Simulation summary

r²SCAN predicts that MoWSi in #160 has a lowest optical phonon at the zone centre (negative if imaginary) of 47.35 cm⁻¹.
PET-MAD-S 1.6 (machine-learned potential) gives NbAl2Ir in P4/mmm a shear modulus (Hill average) of 55.42 GPa, a Young's modulus (Hill average) of 150.9 GPa, an elastic constant C11 of 253.1 GPa, an elastic constant C12 of 169.5 GPa, an elastic constant C13 of 137.9 GPa and an elastic constant C33 of 246.1 GPa.
PBEsol gives MgZnSe2 in R-3m a bulk modulus of 73 GPa.
PBEsol predicts that AlScP2 in #115 has a mean electron effective mass of 0.48 m_e.
PBEsol gives GaBAsSb in #160 (+1.6% (0001) biaxial strain) a lattice constant a of 3.898 Å, a lattice constant c of 18.96 Å, a density of 5.534 g/cm³, a mean distance to the nearest neighbour of 2.236 Å, a shortest distance from Sb to its first shell of neighbours of 2.362 Å and a longest distance from Sb to its first shell of neighbours of 2.635 Å.
PBEsol gives B2 RuTi a bulk modulus of 235 GPa.
PBE predicts that sphalerite ZnTe has a volume of 29.7 Å³/atom. Measurements on ZnTe (F-43m) find a volume of 28.08 Å³/atom (diffraction).
PBE gives c-BN a mean electron effective mass of 0.39 m_e.
PBEsol predicts that CaLi2GeO4 in #121 (+1.5% (001) biaxial strain) has a bulk modulus of 87 GPa.
PBEsol predicts that Rh3Pd in #221 has a bulk modulus of 272 GPa.
PBEsol gives zincblende CdTe (P = 2 GPa) an elastic constant C44 of 18.92 GPa, a Poisson's ratio (Hill average) of 0.381, a longitudinal speed of sound in a polycrystal of 3.351 km/s, a transverse speed of sound in a polycrystal of 1.471 km/s and an elastic Debye temperature of 154.5 K. Measurements on CdTe (F-43m) at ambient pressure find a C44 of 20.44 GPa (single crystal, 293 K, ultrasonic), a Poisson's ratio of 0.4 and a Debye temperature of 161 K (calorimetric, low-temperature heat capacity). Measurements on CdTe (zincblende, F-43m) at ambient pressure find a longitudinal speed of sound of 3.4 km/s (300 K) and a transverse speed of sound of 1.7 km/s (300 K).
LDA gives CoVSi in #216 a volume of 12.6 Å³/atom. When CoVSi (Pnma) is measured, the volume is 12.23 Å³/atom (293 K, diffraction).
PBEsol predicts that CsCl-type RuSi has a bulk modulus of 280 GPa.
PET-OMat-S (machine-learned potential) predicts that Na2Te in #225 (-2.4% (001) biaxial strain) has a volume of 31.9 Å³/atom. As measured, unstrained Na2Te (Fm-3m) has a volume of 32.42 Å³/atom (diffraction).
GFN1-xTB (tight binding) predicts that ordered In0.5Ga0.5P in #156 (uniaxial [0001] strain of +2.4%) has an energy relative to the unstrained cell of 5.395 meV/atom and a uniaxial stress, positive in tension of 2.978 GPa.
WC predicts that face-centered cubic Pd has a density of states within about 0.2 eV of the Fermi level of 2.115 states/eV per atom, a mean Fermi velocity of 2.956 10⁵ m/s, a Drude plasma energy (mean over directions) of 7.460 eV and a resistivity times mean free path, ρλ (mean over directions) of 4.087 10⁻¹⁶ Ω m². Experiment gives it a plasma energy of 5.67 eV (from infrared Drude fit, optical).
LAK predicts that PbZnY in #216 has a density of states within about 0.2 eV of the Fermi level of 0.555 states/eV per atom and a mean Fermi velocity of 5.936 10⁵ m/s.
PBEsol predicts that AlNi in #187 has a formation energy of -0.47 eV/atom. Measurements on AlNi (β, Pm-3m) find a formation enthalpy of -118.5 kJ/mol.
PET-MAD-S 1.6 (machine-learned potential) predicts that ZnSr2N2 in #139 has a mean lattice thermal conductivity at 300 K of 5.623 W/(m K), a lattice thermal conductivity across the c axis at 300 K of 5.385 W/(m K), a lattice thermal conductivity along the c axis at 300 K of 6.101 W/(m K) and a mean lattice thermal conductivity at 300 K with a single isotope of each element of 5.752 W/(m K).
PBEsol gives ScNaS2 in #166 a volume of 19.7 Å³/atom.
PBE+D3 predicts that BAl2P2As in #119 has a mean electron effective mass of 0.34 m_e.
SCAN gives GaBP2 in P3m1 a lowest optical phonon at the zone centre (negative if imaginary) of 118.6 cm⁻¹.
SCAN gives diamond-cubic Ge in Fd-3m (at 1 GPa) a computed smallest direct gap of 0.262 eV.
LDA gives SnB3 in #166 a volume of 11.5 Å³/atom.
PBEsol gives rhombohedral YOF a volume of 12.9 Å³/atom. Measurements on it find a volume of 13.10 Å³/atom (diffraction).
PBE gives xenotime YPO4 in I41/amd (remark: without LO-TO splitting) a highest zone-center phonon frequency of 1013 cm-1. When it is measured, the highest zone-centre phonon is 1058 cm⁻¹ (Raman).
HSE06@PBE predicts that CaCdC2O6 in R-3 has a computed band gap of 5.51 eV.
HSE06@PBE predicts that defect chalcopyrite Ga2ZnTe4 in #82 has a computed band gap of 1.58 eV. As measured, it has a band gap of 1.35 eV (defect chalcopyrite, 298 K, structure uncertain).
PET-MAD-S 1.6 (machine-learned potential) gives full-Heusler Pd2LiGe (uniaxial [001] strain of -1%) a volume of 13.7 Å³/atom.
RPBE+D3(BJ) predicts that wurtzite AlN in #186 (+1% (0001) biaxial strain) has a hole mass (harmonic mean over directions) of 0.662 m_e.
PBEsol predicts that HfSiC2 in #115 has a lowest optical phonon at the zone centre (negative if imaginary) of 210.3 cm⁻¹.
PBE0@PBE gives zinc-blende CdS in F-43m a computed smallest direct gap of 2.750 eV. In the lab, CdS (F-43m) shows a band gap of 2.4 eV (zincblende, 300 K, direct).